Calculations on NbPS (#71) with LDA yield a DOS near E_F (about ±0.2 eV) of 0.589 states/eV per atom.
Calculations on NbAl3 (Pm-3m) with SevenNet-l3i5 (machine-learned potential) yield an average volume per atom of 16.1 Å^3/atom.
With LDA, we obtain for IrPtNi2Ge2 (P4mm) a DOS near E_F (about ±0.2 eV) of 0.473 states/eV per atom.
When CuO (monoclinic tenorite, C2/c) is measured, the highest zone-centre phonon is 633.5 cm⁻¹ (powder, in situ Raman). With r2SCAN, we obtain for CuO (copper(II) oxide) (#131) (remark: without LO-TO splitting) a maximum zone-center phonon frequency (no LO-TO splitting) of 541 cm^-1.
Calculations on SrAg2PbS4 (I-42m) (+0.75% uniaxial strain along [100]) with PBEsol yield a minimum optical phonon frequency ω_min at the Γ point (imaginary modes negative) of 53.67 cm^-1.
With HSE06, we obtain for BaGa2Te4 (#125) a calculated density of 5.234 g/cm3, a nearest-neighbor distance averaged over all atoms of 2.781 angstrom, a unit cell dimension a of 8.590 angstrom, a length of lattice vector c of 6.769 angstrom and a Ga–neighbour distance averaged over the 4 closest atoms of 2.642 angstrom.
Calculations on CaCd3Ru2Zn6 (#160) with PET-OMAD-S (machine-learned potential) yield a shear sound speed (polycrystalline) of 2.119 km s⁻¹ and a Debye temperature derived from elastic moduli of 279.7 K.
Calculations on Y3Zr2N4 (#164) with PBEsol (remark: without LO-TO splitting) yield a maximum zone-center phonon frequency (no LO-TO splitting) of 536 cm^-1.
Calculations on Rh2PtInB (P4/mmm) with OFR2 yield a calculated bandgap energy of 0.00 eV.
With HSE06, we obtain for TaGaSeCl4 (C2) (-2% uniaxial strain along [100]) a calculated bandgap energy of 2.46 eV.
Calculations on Zn3Sb6SeS2 (#8) with vdW-DF3-opt2 (remark: doubtful: it includes the strain energy of another functional's geometry) yield a mixing energy relative to ZnSb2Se and ZnSb2S in the R3m structure of -1.089 meV atom⁻¹.
With r2SCAN, we obtain for Na2MoOF5 (#107) (remark: doubtful) a harmonic average of the effective mass of holes over crystal directions of 5.441 mₑ.
Calculations on FeCo2Pt (#123) with PBEsol yield an incompressibility of 226 GPa.
With PBEsol, we obtain for KSeBiS (Cm) (remark: doubtful) a direction-averaged optical dielectric constant of 11.63 and a directionally averaged long-wavelength refractive index of 3.410.
Calculations on Sr6Ag3AlSn2 (#5) (+2% uniaxial strain parallel to [001]) with HSE06 yield a calculated bandgap energy of 0.00 eV.
With r2SCAN, we obtain for Bi2CrAlO6 (#146) a minimum optical phonon frequency ω_min at the Γ point (imaginary modes negative) of 79.72 cm^-1.
As measured, unstrained SrHfO3 (orthorhombic perovskite, Pnma) has a static permittivity of 26.2 (300 K, parallel-plate capacitance). Calculations on SrHfO3 (R-3) (+2% biaxial strain in the (0001) plane) with r2SCAN yield an ε(0) of 13.4.
Calculations on BaSr2CaSe4 (#10) (-3% uniaxial strain parallel to [100]) with mBEEF yield a calculated bandgap energy of 2.78 eV.
With HSE06, we obtain for LiGaSeS (#24) (+1.5% biaxial strain parallel to (001)) a calculated bandgap energy of 3.62 eV.
With WC, we obtain for BeZnTe2 (#122) an electron effective mass m* of 0.34 mₑ.
With r2SCAN, we obtain for RbBa2TaO5 (#71) a minimum optical phonon frequency ω_min at the Γ point (imaginary modes negative) of 58.29 cm^-1, an orientation-averaged phonon thermal conductivity at room temperature of 3.697 W/m-K and a mean κ_lat of the monoisotopic crystal at room temperature of 3.709 W/m-K.
Calculations on Zr4S2Te5Se (#1) with rVV10 (remark: doubtful: it relaxed to a cell whose proportions differ from the given one's by over 8%) yield an average volume per atom of 29.2 Å^3/atom.
Calculations on Al2Tl2SSe3 (#156) (-2% biaxial strain parallel to (0001)) with PET-OMat-S (machine-learned potential) yield an average volume per atom of 22.9 Å^3/atom.
Calculations on Sr3AlO (#221) with r2SCAN yield a minimum optical phonon frequency ω_min at the Γ point (imaginary modes negative) of 83.66 cm^-1.